Computed values

Crystal & Symmetry & experiment & Functional & Energy of formation [eV/atom] \\
\hline
TlAuSb & Pna2$_{1}$, orthorhombic & - & r2SCAN meta-GGA & -0.12 \\
Hf$_{5}$MgN$_{6}$ & C2/m, monoclinic & - & r2SCAN meta-GGA & -1.83 \\
Zr$_{4}$N$_{3}$ & R$\bar{3}$m, rhombohedral & - & r2SCAN meta-GGA & -1.68 \\
InAu$_{4}$Sb$_{3}$ & Cmmm, orthorhombic & - & r2SCAN+rVV10 & -0.05 \\
wurtzite magnesium telluride & - & formation enthalpy = -209.3 kJ/mol (wurtzite, 298 K) & r2SCAN+rVV10 & -1.03 \\
Tc4Al3 & I4/mmm & - & r2SCAN meta-GGA & -0.45 \\
orthorhombic perovskite lanthanum chromite & - & formation enthalpy = -1536 kJ/mol, or -3.184 eV/atom (298.15 K, from solid-state cell emf measured at 875-1175 K) & r2SCAN+U & -3.20 \\
InAsSe & Pnma & - & r2SCAN+rVV10 & -0.41 \\